DFT results

| compound | space group | system | measured | method | remark | result |
|---|---|---|---|---|---|---|
| BiGaO<sub>4</sub> | P3<sub>1</sub>21, No. 152 | - | - | DFT (PBE) | - | volume 16.9 Å³ per atom |
| Si3Ge2Sn | P3m1 | -0.5% uniaxial strain along [0001] | - | CHGNet 0.3.0 (machine-learned potential) | - | energy relative to the unstrained cell 0.115 meV/atom; uniaxial stress, positive in tension -0.178 GPa |
| CdS<sub>4</sub>Zn<sub>3</sub> | P-43m, No. 215 | - | - | rev-vdW-DF2 | - | elastic constant C44 28.08 GPa |
| Mn2Pd3Ni3 | P4mm | - | - | DFT (PBEsol) | - | volume 12.6 Å³ per atom |
| AlCo<sub>6</sub>Mo | P-6m2, No. 187 | +1.6% biaxial strain parallel to (11-20), zero out-of-plane strain | - | SevenNet-l3i5 (machine-learned potential) | - | energy relative to the unstrained cell 8.116 meV/atom; mean in-plane stress, positive in tension 6.830 GPa |
| Br<sub>3</sub>CsSr | Pnma, No. 62 | - | - | HSE06@PBE | - | theoretical band gap 5.60 eV |
| BrNV | P-3m1, No. 164 | - | - | DFT (PBE) | doubtful: it includes the strain energy of another functional's geometry | formation energy -0.40 eV per atom |
| CSiTi<sub>2</sub> | R-3m, No. 166 | - | - | PET-MAD-S 1.6 (machine-learned potential) | - | volume 13.0 Å³ per atom |
| CdI2-type Se<sub>2</sub>Sn | - | - | band gap 1.03 eV (n-type) | PBEsol+D3(BJ) | doubtful: the gap is so narrow that the bands may be crossed or inverted | theoretical band gap 0.04 eV |
| MoTi2Al | Fm-3m | - | - | DFT (LDA) | - | bulk modulus 169 GPa |
| O<sub>4</sub>SiSn | Pnc2, No. 30 | - | - | DFT (PBEsol) | without LO-TO splitting | highest zone-center phonon frequency 803 cm⁻¹ |
| NbW | Cmmm, No. 65 | - | - | DFT (PBE) | - | bulk modulus 234 GPa |
| MoTe<sub>4</sub>Ti | P-6m2, No. 187 | - | - | DFT (r2SCAN) | - | density of states within about 0.2 eV of the Fermi level 0.224 states/eV per atom |
| rock-salt CaS | Fm-3m | - | band gap 4.4 eV | PBE0 | - | theoretical band gap 4.52 eV |
| AsGa<sub>2</sub>InP<sub>2</sub> | Imm2, No. 44 | - | - | DFT (PBEsol) | - | hole mass (harmonic mean over directions) 0.121 m_e |
| KFeF3 | Pm-3m | - | volume 13.98 Å³/atom (diffraction) | DFT (LDA) | not the ground state | volume 12.9 Å³ per atom |
| α-O<sub>8</sub>P<sub>2</sub>Sr<sub>3</sub> | R-3m, No. 166 | - | - | PBE0 | - | theoretical smallest direct gap 8.421 eV |
| Br<sub>3</sub>Sb | C2/m, No. 12 | -2.4% [100] uniaxial strain | - | PET-MAD-S 1.6+D3(BJ) (machine-learned potential) | - | energy relative to the unstrained cell 1.346 meV/atom; uniaxial stress, positive in tension -0.542 GPa |
| Ge<sub>2</sub>NiPd<sub>2</sub>Ru | P-6m2, No. 187 | - | - | MACE-MPA-0 (machine-learned potential) | - | lowest optical phonon at the zone centre (negative if imaginary) 37.32 cm⁻¹ |
| CrLi<sub>2</sub>O<sub>7</sub>Ti<sub>2</sub> | P2<sub>1</sub>/m, No. 11 | - | - | PBE+U | - | largest spin moment on one atom 2.050 μB |
| rocksalt PbSe | - | under biaxial strain of -0.5% in the (111) plane | unstrained PbSe (Fm-3m): volume 28.67 Å³/atom (298 K, diffraction) | GFN1-xTB (tight binding) | - | volume 25.9 Å³ per atom |
| CrO<sub>5</sub>Sn | Pm, No. 6 | - | - | DFT (PBEsol) | doubtful | hole mass (harmonic mean over directions) 1.525 m_e |
| GeSi | Pmma, No. 51 | pressure: 6 GPa | - | PET-MAD-S 1.6 (machine-learned potential) | - | volume 20.0 Å³ per atom |
| GeNiPt<sub>3</sub>Si<sub>3</sub> | Pm, No. 6 | under biaxial strain of -3.6% in the (010) plane | - | DFT (PBE) | - | longest distance from Ni to its first shell of neighbours 2.937 Å; strain normal to the (010) plane 4.094 % |